Calculations on CaPd2Sn intermetallic (No. 59) with r2SCAN yield a states at Fermi level with spin-orbit coupling of 0.38 per eV per atom. With r2SCAN, we obtain for Sc6RhPd2 intermetallic (No. 71) an electrons per atom (filled shells, Sc 3d) of 1.8, a band centre from the Fermi level (filled shells, Sc 3d) of -1.55 eV, an electrons per atom (filled shells, Rh 4d) of 8.4, a band centre from the Fermi level (filled shells, Rh 4d) of -2.66 eV, an electrons per atom (filled shells, Pd 4d) of 9.3 and a band centre from the Fermi level (filled shells, Pd 4d) of -3.99 eV. With r²SCAN+rVV10 shifted to the HSE06 gap, we obtain for Ni2P2Se3S3 (No. 1) a refractive index at 589 nm (perpendicular to the ab plane) of 2.57, a refractive index at 589 nm (nearly perpendicular to the ac plane) of 3.34 and a refractive index at 589 nm (at 7° from a) of 3.40. With r2SCAN, we obtain for LaNi2Cu10 intermetallic (No. 69) a plasma frequency of 3.97 eV, a rms Fermi velocity of 3.89 ×10⁵ m/s, a resistivity times mean free path of 13.3 ×10⁻¹⁶ Ω m², a lowest plasma frequency of 3.66 eV, a highest plasma frequency of 4.46 eV and a resistivity times mean free path along best axis of 11.0 ×10⁻¹⁶ Ω m². With r2SCAN, we obtain for PtTi3Te6 (R-3) a reflectance (450 nm) of 41 %, a reflectance (550 nm) of 43 %, a reflectance (633 nm) of 43 % and a reflectance (650 nm) of 43 %. With r²SCAN+rVV10, we obtain for Tl2Cr2GeTe6 (C2/m) a sizes of spin moments (with spin-orbit coupling, Cr) of 3.11 μB. Calculations on Ca2Ir5B4 (Fmmm) with r2SCAN yield an absorption of a small sphere in water (400 to 700 nm) of 15 μm²/μm³ and an absorption of a small sphere in water (700 to 1350 nm) of 4.7 μm²/μm³. With r2SCAN, we obtain for the lanthanum bismuth oxide La3BiO6 (No. 148) an electron density of states mass of 4.9 m_e, an effective density of conduction states at 300 K of 2.7e+20 per cm³, a distance to the next conduction band of 0.30 eV, a hole mass of 3.3 m_e, a hole density of states mass of 5.8 m_e and an effective density of valence states at 300 K of 3.5e+20 per cm³. Calculations on ScTiGe (I4/mmm) with r2SCAN yield a nearest neighbours (Ti–Ge) of 2.74 Å and a nearest neighbours (Sc–Ge) of 2.84 Å. Calculations on SrPt2ZnGa intermetallic (No. 119) with r2SCAN yield a states at Fermi level with spin-orbit coupling of 0.42 per eV per atom. Calculations on the strontium platinum indium germanide Sr2Pt3InGe4 (No. 115) with r2SCAN yield an electrons per atom (filled shells, Ge 4s) of 1.5, a band centre from the Fermi level (filled shells, Ge 4s) of -8.84 eV, an electrons per atom (filled shells, Ge 4p) of 3.0 and a band centre from the Fermi level (filled shells, Ge 4p) of -3.40 eV. Calculations on C10H10N4O6 (No. 43) with r²SCAN+rVV10 yield an electrons per atom (filled shells, N 2p) of 2.6 and a band centre from the valence band top (filled shells, N 2p) of -7.02 eV. With r²SCAN+U, we obtain for T′-phase Pr2CuO4 a field gradient Vzz (Cu) of -6.19 ×10²¹ V/m², a field gradient's asymmetry (Cu) of 0.00, a quadrupole coupling size (Cu) of 32.9 MHz and a highest NQR line (Cu) of 16.5 MHz. Calculations on Ti3MoRh2 intermetallic (No. 123) with r2SCAN yield a states at the Fermi level of 0.62 per eV per atom. Calculations on MoIr5 (P-62m) with r2SCAN yield an interband ε2 (0.5 eV) of 104, an interband ε2 (0.75 eV) of 76, an interband ε2 (1 eV) of 76, an interband ε2 (1.25 eV) of 56, an interband ε2 (1.5 eV) of 69 and an interband ε2 (2 eV) of 43. Calculations on Sr2Ni3Zn2 intermetallic (No. 12) with r2SCAN yield a colour CIELAB (L*) of 79, a colour CIELAB (a*) of 0.00, a colour CIELAB (b*) of 1 and a colour CIELAB (C*) of 1. Calculations on the sodium cerium cobalt fluoride Na2CeCoF8 (No. 10) with r²SCAN+U yield a computed band gap of 0.78 eV. Calculations on Ni2TaAl intermetallic (No. 194) with r2SCAN yield an interband ε2 (3 eV) of 22 and an interband ε2 (5 eV) of 12. With r2SCAN, we obtain for SrPtAuIn intermetallic (No. 160) a quadrupole coupling size (In) of 401 MHz and a highest NQR line (In) of 66.9 MHz. Calculations on VWIrPt (Pmmm) with r2SCAN yield an electrons per atom (filled shells, Pt 5d) of 8.7 and a band centre from the Fermi level (filled shells, Pt 5d) of -4.65 eV. With r²SCAN+rVV10, we obtain for the cesium mercury bromide Cs2Hg3Br8 (No. 8) a formation energy of -1.01 eV/atom. With r2SCAN, we obtain for the thulium copper sulfide TmCuS2 (No. 62) a volume of 19.9 Å³/atom. Experiment gives TmCuS2 (Pnma) a volume of 20.40 Å³/atom (diffraction). Calculations on Ni3IrCu2 intermetallic (No. 70) with r2SCAN yield a sizes of spin moments (with spin-orbit coupling, Ni) of 0.67 μB, a sizes of spin moments (with spin-orbit coupling, Ir) of 0.64 μB and a net spin moment (with spin-orbit coupling) of 2.58 μB per formula unit. With r2SCAN, we obtain for BaAu3In2 (Cmcm) an interband ε2 (3 eV) of 8.8 and an interband ε2 (5 eV) of 4.1. With r2SCAN, we obtain for TaRhGa2 intermetallic (No. 123) a volume of 14.9 Å³/atom. With r2SCAN, we obtain for Ti3PO (Cmcm) a mean Bader charge (Ti) of 1.18 e, a mean Bader charge (P) of -2.07 e and a mean Bader charge (O) of -1.48 e. With r2SCAN, we obtain for RbCuTiSe2S (No. 63) a states at the Fermi level of 0.090 per eV per atom. With r2SCAN, we obtain for the 155Gd Mössbauer spectrum of Rb3Gd(PO4)2 (No. 164) an isomer shift against a source in SmPd3 (Gd) of 0.56 mm/s, a quadrupole coupling (Gd) of 2.04 mm/s, a field gradient Vzz (Gd) of 4.64 ×10²¹ V/m² and a field gradient's asymmetry (Gd) of 0.00. Calculations on C8H15FN6O4S (P-1) with r²SCAN+rVV10 shifted to the HSE06 gap yield an onset of direct absorption at 1 per μm of 4.61 eV, a computed onset above band gap of 0.07 eV, an onset of direct absorption at 10 per μm of 4.66 eV, a direct absorption at 589 nm of 0.00 per μm and an efficiency of an ideal solar cell 0.5 μm thick by direct absorption of 0.0 %. Calculations on NiV11O18 (P1) with r²SCAN+U yield a field gradient Vzz (Ni) of 0.73 ×10²¹ V/m², a field gradient's asymmetry (Ni) of 0.65, a quadrupole coupling size (Ni) of 2.86 MHz and a highest NQR line (Ni) of 1.53 MHz. Calculations on the 99Ru Mössbauer spectrum of V5WRu6 intermetallic (No. 10) with r2SCAN yield a mean isomer shift against Ru metal of 0.09 mm/s. Calculations on AgNiF3 (Pnma) with r²SCAN+U yield a computed least direct gap of 2.40 eV.